Computed values

HSE03 gives a neutral hydrogen vacancy (site 2 of 2) in CuH2AsO4 [Pna21, No. 33] (32 atoms per supercell) a calculated widest band gap in the vicinity of the Fermi level of 1.214 eV, a calculated HOMO-LUMO energy gap ΔEHL of 0.159 eV, a total spin moment per cell of 1 Bohr magnetons and a largest on-site spin moment of 0.406 Bohr magnetons.
TPSS gives an iodine dopant on a selenium site in ordered PbSe0.5Te0.5 [R-3m, No. 166] (1 of 7 replaced) a calculated widest band gap in the vicinity of the Fermi level of 0.753 eV and a calculated HOMO-LUMO energy gap ΔEHL of 0.000 eV. Experimentally, undoped PbSe0.5Te0.5 (alloy, Fm-3m) has a band gap of 0.3 eV (300 K, optical gap).
HSEsol gives HfZr3O8 [I-42m] a calculated widest band gap in the vicinity of the Fermi level of 5.729 eV and a calculated HOMO-LUMO energy gap ΔEHL of 5.729 eV.
HSE gives vacancy-ordered double perovskite Cs2SnI6 a calculated widest band gap in the vicinity of the Fermi level of 2.254 eV and a calculated HOMO-LUMO energy gap ΔEHL of 0.994 eV.